Calculated properties

According to HSE, bixbyite indium oxide has a cell volume per atom of 13.0 Å³ per atom. When it is measured, the volume is 12.94 Å³/atom (diffraction). At the r²SCAN level, the (010) surface of monazite-type CaSO4 (P21/c) shows a surface energy σ of 0.37 J m-2. According to r²SCAN, orthorhombic intermetallic CaPtAl(2 0 1) surface (Pnma) has a work function of 3.35 eV. At the r²SCAN level, tetragonal holmium rhodium silicide HoRh2Si2 (I4/mmm) shows a calculated density of 8.82 g/cm³, a decomposition energy ΔEd (compound minus competing phases) of -101 meV per atom and a density of states at the Fermi energy of 0.42 per eV per atom.